Simulation summary

crystal, space group, case, functional, remark, result, lab value
Hf₄MoC₂N₃, #107, -, HSE06 hybrid DFT, -, average DOS within approximately ±0.2 eV of the Fermi level 0.292 states/eV per atom, -
CsRbNaYCl6, F-43m, -1.6% biaxial strain in the (001) plane, MACE-MPA-0 (machine-learned potential), -, E_strained − E_unstrained 2.371 meV atom⁻¹; mean in-plane stress (negative in compression) -0.776 GPa, -
Ir3Te4, R-3m, -, OFR2, doubtful: it includes the strain energy of another functional's geometry, E_form -0.1 eV atom⁻¹, -
Cr₃W, #71, -, r2SCAN meta-GGA, -, V/N 13 Å³/atom, -
Co₄NiPt₄Cu, #8, -, r2SCAN meta-GGA, -, V/N 13 Å³/atom, -
YIn2AlAs4, I4/mmm, -, r2SCAN meta-GGA, -, V/N 23 Å³/atom, -
BaSiOSe₂, #19, -, GGA-PBEsol, -, "Hill shear modulus 16.04 GPa; polycrystalline Young's modulus (Hill) 40.89 GPa; polycrystalline Poisson's ratio ν (Hill average) 0.275; aggregate compressional wave velocity VP 3.343 km/s; speed of sound (shear waves, polycrystal) 1.862 km/s", -
In₅GaN₂As₄, #8, "-3% (010) biaxial strain, out-of-plane dimension fixed", r2SCAN meta-GGA, -, mean nearest-neighbour distance 2.288 Å; shortest As nearest-neighbour distance 2.467 Å; maximum first-shell As–neighbour separation r_max 2.733 Å, -
AuCuCl₆, #148, -, SevenNet-l3i5 (machine-learned potential), -, lowest optical-branch frequency at the BZ center (negative for an imaginary mode) -142.2 cm⁻¹, -
Ti₇Bi, #139, +3% biaxial strain parallel to (110), GGA-PBEsol, -, E_strained − E_unstrained 22.14 meV atom⁻¹; mean in-plane stress (negative in compression) 6.557 GPa, -
Mg₂SnHg₂S₅, #160, -, GGA-PBEsol, -, V/N 20 Å³/atom, -
Hf₃Fe₄Sn, #166, -, GGA-PBEsol, -, E_form -0.4 eV atom⁻¹, -
AsO₂, #53, -, r2SCAN+rVV10, -, V/N 13 Å³/atom, AsO2 (Pnma): volume = 13.63 Å³/atom (diffraction)
USn, #194, -, HSE06 hybrid DFT, -, V/N 30 Å³/atom, -
Ta₂Hf₃CrN₆, #12, with the lattice vectors of Ta₂W₃CrN₆, GGA-PBEsol, -, average DOS within approximately ±0.4 eV of the Fermi level 0.374 states/eV per atom, -
Ba3MnSb2O6, P-3m1, at 3 GPa, GGA-PBEsol, -, net spin moment 0.4 Bohr magnetons per atom, -
CaBiSeS, #160, -, DFT-LDA, -, V/N 25 Å³/atom, -
PbMnZnF₆, #149, -, r2SCAN meta-GGA, -, V/N 15 Å³/atom, -
Sn3GeO8, Pmmm, "+1% biaxial strain in the (010) plane, other dimensions held", GGA-PBEsol, -, calculated electronic band gap 0.5 eV, -
CoAu₅, #12, -, GGA-PBEsol, -, V/N 16 Å³/atom, -
ordered Ga₀.₅Al₀.₅As, #156, -, SCAN0, -, calculated electronic band gap 2.4 eV, -
Ag₆Cu, #148, -, r2SCAN meta-GGA, -, bulk elastic modulus 109 GPa, -
MnTe₂, #164, -, HSE06 hybrid DFT, -, largest local magnetic moment (spin contribution) 4.001 Bohr magnetons, "MnTe2 (pyrite, Pa-3): ordered moment = 5 μB (for Mn)"
TaTiSn₂Se₈, #12, -, PET-OMat-S (machine-learned potential), without LO-TO splitting, highest Γ-point phonon frequency 238 cm⁻¹, -